DFT results

[DFT-PBEsol] YVAs₂ [#123], (001) plane strained biaxially by -3%: atomic volume = 19 Å3/atom
[DFT-PBE] SnGe₂O₆ [#21]: average electron effective mass = 0.39 m_0
[optB88-vdW] AuCuSn8 [C222] (remark: doubtful): average DOS within approximately ±0.2 eV of the Fermi level = 0.513 states/eV per atom
[PW91] CdS [F-43m], on the lattice of CdSe: Poisson's ratio from the Hill-averaged bulk and shear moduli = 0.234, vL (polycrystal) = 3.637 km/s, vt (polycrystal) = 2.142 km/s, elastic Debye temperature θD = 228.1 K [expt.: unstrained CdS (P63mc): transverse speed of sound 1.79 km/s; unstrained CdS (hexagonal, P63mc): Poisson's ratio 0.38 (polycrystal, 293 K); unstrained CdS (hexagonal, point group 6mm, P63mc): longitudinal speed of sound 4500 m/s, or 4.5 km/s (single crystal, extensional mode); unstrained CdS (wurtzite, P63mc): Debye temperature 215 K (calorimetric, low-temperature limit)]
[DFT-PBEsol] TiTaNbN3 [Imm2]: a = 3.046 Å, b-axis length = 4.321 Å, c lattice constant = 9.229 Å, ρ = 9.943 g/cm³, mean nearest-neighbour distance = 2.133 Å, minimum first-shell distance around Ti = 2.084 Å
[PBEsol0] tetragonal BaTiO₃ [#99], (110) plane strained biaxially by +1.6%: theoretical lowest direct band-gap energy E_dir = 4.299 eV [expt.: unstrained BaTiO3 (P4mm): smallest direct gap 3.05 eV (298 K, optical absorption)]
[DFT (LDA)] KBiTi2O6 [Pmm2]: average electron effective mass = 0.97 m_0
[PBE+D3(BJ)] ordered Cd₀.₅Hg₀.₅I₂ [#115]: harmonic mean of the directional hole effective masses = 0.562 m_0, Voigt–Reuss–Hill shear modulus = 5.54 GPa, Young's modulus (Voigt–Reuss–Hill average) = 14.65 GPa, elastic constant C11 = 30.22 GPa, elastic constant C12 = 4.60 GPa
[DFT-PBEsol] Li₃Cu₅ [#156]: average DOS within approximately ±0.2 eV of the Fermi level = 0.313 states/eV per atom
[DFT-PBE] GeSi3C6 [Cm], +2% biaxial strain in the (001) plane: longest Ge–X distance (X = first-shell neighbor) = 2.435 Å, ε⊥ (normal to the (001) plane) = -1.177 %
[DFT-r2SCAN] Ge₈S₃Se₂Te₃ [#12], P = 3 GPa: longest Te–X distance (X = first-shell neighbor) = 2.933 Å, relative volume change = -7.745 %
[PBE+U] Gd₄NiGa [#216]: formation energy per atom = -0.3 eV atom⁻¹
[DFT-PBEsol] RbYOTe [#25], (001) plane strained biaxially by -1.5%: energy relative to the unstrained structure = 2.443 meV/atom, mean in-plane stress σ∥ (positive = tensile) = -0.756 GPa
[DFT-PBE] Tb₆Ni₂Ga [#71]: a = 9.235 Å, b-axis length = 9.639 Å, c lattice constant = 10.02 Å
[rev-vdW-DF2] CoCu [Cmmm]: magnetization M = 0.8 Bohr magnetons per atom
[revPBE] SC16 GaAs, P = 1 GPa (remark: doubtful; without LO-TO splitting): ω_max(Γ) = 238 cm-1 [expt.: GaAs (F-43m) at ambient pressure: highest zone-centre phonon 269 cm⁻¹ (far-infrared ellipsometry)]
[DFT-PBEsol] LuIn₂Ga [#123]: atomic volume = 21 Å3/atom
[DFT-PBEsol] ScH₂F [#123]: minimum optical phonon frequency ω_min at the Γ point (imaginary modes negative) = -343.4 cm-1
[SevenNet-l3i5 (machine-learned potential)] Ag₄AlVO₆ [#22]: atomic volume = 13 Å3/atom
[HSE06@PBE] ordered MoS₁.₅Te₀.₅ [#156], (0001) plane strained biaxially by -4.5%: theoretical energy gap = 1.0 eV
[MACE-MPA-0 (machine-learned potential)] MoP [P-6m2], -2% uniaxial strain along [11-20] (remark: without LO-TO splitting): ω_max(Γ) = 230 cm-1 [expt.: unstrained MoP (P-6m2): highest zone-centre phonon 409 cm⁻¹ (single crystal, Raman at room temperature)]
[r2SCANh] ordered Mg₀.₂₅Cd₀.₇₅O [#156]: theoretical lowest direct band-gap energy E_dir = 1.260 eV
[DFT-PBE] monoclinic NaNiO₂: a = 5.480 Å, b-axis length = 2.857 Å, c lattice constant = 5.621 Å, ρ = 4.607 g/cm³, mean nearest-neighbour distance = 2.020 Å, β (conventional cell) = 111.4 deg [expt.: a = 5.319, b = 2.845, c = 5.583 Å (Rietveld refinement of powder X-ray and neutron diffraction, on the paper's own axes), density 4.72 g/cm³ (monoclinic low-temperature form)]
[DFT-HSE06] Na₂NiTiO₄ [#10], (100) plane strained biaxially by -0.75%: maximum site-projected spin moment = 1.692 μ_B